Simulation summary

## V2PdAuS4 (space group P-3m1)
PET-MAD-S 1.6 (machine-learned potential) results
bulk modulus K: 115 GPa

## ordered SrTe0.6S0.2Se0.2 (space group No. 8)
r2SCAN meta-GGA results
V/N: 34.2 Å³/atom

## Sr2PtCu3 (space group No. 166), on the lattice of Sr2PtPd3
DFT (PBEsol) results
mean density of states in a window of roughly ±0.2 eV centred on E_F: 0.503 states/eV per atom
directionally averaged bare plasma frequency: 3.026 eV
free-carrier plasma energy in the ab plane: 2.714 eV
bare c-axis plasma frequency ω_p,c: 3.571 eV
orientationally averaged ρλ figure of merit: 23.66 10⁻¹⁶ Ω m²
ab-plane ρ × λ: 27.71 10⁻¹⁶ Ω m²

## TiAlCo2 (space group No. 123)
MVS results
mean density of states in a window of roughly ±0.4 eV centred on E_F: 0.401 states/eV per atom
electron spin polarization in an energy window around E_F: 53.26 %
largest atomic spin magnetic moment: 0.832 Bohr magnetons
experimental value: TiAlCo2 (Fm-3m): ordered moment = 0.35 μB (for Co)

## double perovskite Sr2AlTaO6 (space group Fm-3m)
GW (G₀W₀@r2SCAN) results
calculated E_g: 5.68 eV

## SnSb2S2Te2 (space group No. 160)
HSE06 hybrid DFT results
calculated E_g: 0.20 eV

## ZrTiSi (space group No. 139)
r2SCAN meta-GGA results
V/N: 17.6 Å³/atom

## BaMg2O3 (space group Immm), +1.6% biaxial strain in the (100) plane
r2SCAN meta-GGA results
a: 3.541 Å
b-axis lattice constant: 4.231 Å
cell parameter along the c axis: 10.73 Å
theoretical density: 4.835 g cm⁻³
nearest-neighbor distance averaged over all atoms: 2.163 Å
shortest Ba–X distance (X in the first shell): 2.758 Å

## cubic Zr3N4, -0.5% biaxial strain in the (110) plane
DFT (PBEsol) results
frequency of the lowest Γ-point optical mode (negative values denote imaginary frequencies): 142.6 cm-1

## BaZnIn (space group No. 12)
r2SCAN meta-GGA results
a: 11.62 Å
b-axis lattice constant: 5.055 Å
cell parameter along the c axis: 8.272 Å
theoretical density: 5.991 g cm⁻³
nearest-neighbor distance averaged over all atoms: 3.040 Å
average distance between Ba and its 16 nearest neighbours: 3.758 Å

## TlHGeF6 (space group No. 1)
DFT (PBEsol) results
frequency of the lowest Γ-point optical mode (negative values denote imaginary frequencies): 40.69 cm-1
average high-frequency dielectric constant: 2.279
polarization-averaged long-wavelength refractive index: 1.510

## NbV2C2 (space group No. 166)
HSE06 hybrid DFT results
V/N: 10.9 Å³/atom

## Nb5Ti (space group No. 12)
HSE06 hybrid DFT results
V/N: 17.7 Å³/atom

## AgTl2GaF6 (space group P-3m1)
DFT (PBEsol) results
electron effective mass: 0.67 m₀

## In3Al2AsSb4 (space group R3m), at 3 GPa
r2SCAN meta-GGA results
relative volume change: -5.165 %

## Ba3HfZrTiO9 (space group No. 156), +2% biaxial strain in the (0001) plane
HSE06 hybrid DFT results
a: 5.929 Å
cell parameter along the c axis: 7.039 Å
theoretical density: 6.768 g cm⁻³
nearest-neighbor distance averaged over all atoms: 2.213 Å
shortest Ti–X distance (X in the first shell): 2.001 Å
largest Ti–ligand distance in the first coordination shell: 2.009 Å

## CaNi4O8 (space group No. 166), -1.5% uniaxial strain along [0001], other dimensions held
PET-OMat-S (machine-learned potential) results
strain energy per atom: 1.046 meV/atom
σ (uniaxial, tension positive): -1.898 GPa

## NiAgCu3 (space group No. 44), +1.5% biaxial strain in the (001) plane
MS1 results
calculated E_g: 0.00 eV

## YGa2AlN4 (space group No. 6)
HSE06 hybrid DFT results
calculated direct gap E_g,dir: 3.056 eV

## LuScB2O6 (space group No. 148), -1% uniaxial strain along [0001]
HSE06 hybrid DFT results
average transverse strain: 0.243 %

## ordered SnS0.6Te0.4 (space group No. 12)
SevenNet-l3i5 (machine-learned potential) results
formation energy per atom: -0.35 eV per atom

## MgV2S4 (space group No. 12)
HISS results
remark: doubtful: a missing or small moment may come from starting with too little spin, or none
V/N: 16.4 Å³/atom

## MgO2 (space group No. 205), +3% uniaxial strain along [001], other dimensions held
WC results
frequency of the lowest Γ-point optical mode (negative values denote imaginary frequencies): 210.6 cm-1

## LaYCu2O6 (space group No. 155)
LDA (VWN) results
remark: doubtful: it includes the strain energy of another functional's geometry
alloy formation enthalpy from the R-3c parent compounds LaCuO3 and YCuO3: 12.12 meV/atom

## Cu2GaAlO4 (space group Pnnm)
DFT (PBEsol) results
V/N: 10.4 Å³/atom

## InAl2NAs2 (space group No. 71)
DFT-LDA results
remark: without LO-TO splitting
highest phonon wavenumber at q = 0 (without LO–TO splitting): 387 cm-1

## BaSr2Pb3Se6 (space group No. 12)
DFT-LDA results
remark: doubtful: it includes the strain energy of another functional's geometry
formation energy per atom: -1.27 eV per atom

## ZnTe (space group No. 181), +2.4% biaxial strain in the (11-20) plane, other dimensions held
DFT-LDA results
frequency of the lowest Γ-point optical mode (negative values denote imaginary frequencies): 49.13 cm-1

## BaRaCaSeO6 (space group No. 216)
DFT (PBEsol) results
static dielectric constant: 16.4

## ordered In0.5Ga0.5P0.25As0.75 (space group No. 160)
rSCAN results
calculated direct gap E_g,dir: 0.166 eV

## TaNb2Au3 (space group No. 123)
MACE-MPA-0 (machine-learned potential) results
remark: without LO-TO splitting
highest phonon wavenumber at q = 0 (without LO–TO splitting): 171 cm-1

## Pt2Cu3Al3 (space group No. 189), on the lattice of Ni2Cu3Al3
SCAN+rVV10 results
calculated E_g: 0.00 eV